First-principles data

- Ba5Sr3Zn4S12 (space group Pm, monoclinic): PET-MAD-S 1.6+D3(BJ) (machine-learned potential) volume per atom 25.1 Å3/atom
- Fe (space group Fm-3m): EAM (force field) volume per atom 11.7 Å3/atom; vs experiment: Fe (Im-3m): volume = 11.78 Å³/atom (298 K, diffraction)
- zinc-blende HgSe (space group F-43m): LDA volume per atom 28.3 Å3/atom; vs experiment: volume = 28.15 Å³/atom (diffraction)
- OsFe3B4 (space group Pm): PBE volume per atom 8.6 Å3/atom
- PtPdSi2 (space group Pmn2_1, orthorhombic): PBE volume per atom 15.3 Å3/atom
- Zn6WTeN8 (space group Pm, monoclinic): PBEsol volume per atom 12.3 Å3/atom
- ordered InSb0.75As0.25 (space group P-43m, cubic): PBE volume per atom 34.8 Å3/atom
- NaInO2 (space group R-3m, rhombohedral): LDA volume per atom 12.0 Å3/atom
- Al (space group Fm-3m, cubic): EAM (force field) volume per atom 16.6 Å3/atom; vs experiment: volume = 16.60 Å³/atom (diffraction)
- γ-TiAl (space group P4/mmm): PET-MAD-S 1.6 (machine-learned potential) volume per atom 16.1 Å3/atom
- CuInTe2 (space group I-42d, tetragonal): PBE volume per atom 31.3 Å3/atom; vs experiment: volume = 29.33 Å³/atom (diffraction)
- hexagonal Gd2O3: rigid-ion Morse (force field) volume per atom 14.9 Å3/atom; vs experiment: Gd2O3 (Ia-3): volume = 15.70 Å³/atom (diffraction)
- CSi3 (space group R3m): PET-OMAD-S (machine-learned potential) volume per atom 14.5 Å3/atom
- ZnIn2Te4 (space group I-42m, tetragonal): PBE+D3(BJ) volume per atom 33.8 Å3/atom
- TlZn3 (space group Immm, orthorhombic): PET-MAD-S 1.6 (machine-learned potential) volume per atom 18.9 Å3/atom
- ferroelectric LiTaO3 (space group R3c): MACE-MPA-0 (machine-learned potential) volume per atom 10.9 Å3/atom; vs experiment: volume = 10.57 Å³/atom (293 K, diffraction)
- Mg3SSe2 (space group P-3m1): PBEsol volume per atom 19.2 Å3/atom
- ordered Mg0.5Zn0.5O (space group Pm, monoclinic): PBEsol volume per atom 11.8 Å3/atom
- K4SbP2 (space group Cmcm, orthorhombic): PET-MAD-S 1.6 (machine-learned potential) volume per atom 33.0 Å3/atom
- Ga3Al2PSb3As (space group Cm): PBEsol volume per atom 26.0 Å3/atom
- δ-TiH2 (space group Fm-3m): SevenNet-l3i5 (machine-learned potential) volume per atom 7.2 Å3/atom; vs experiment: volume = 7.25 Å³/atom (diffraction)
- ZnCd3S3Se (space group Cm, monoclinic): optB88-vdW volume per atom 25.6 Å3/atom
- TiBiFeRuO6 (space group R3, rhombohedral): WC volume per atom 11.5 Å3/atom
- Ti4CrWN6 (space group C2/m, monoclinic): PBE volume per atom 9.6 Å3/atom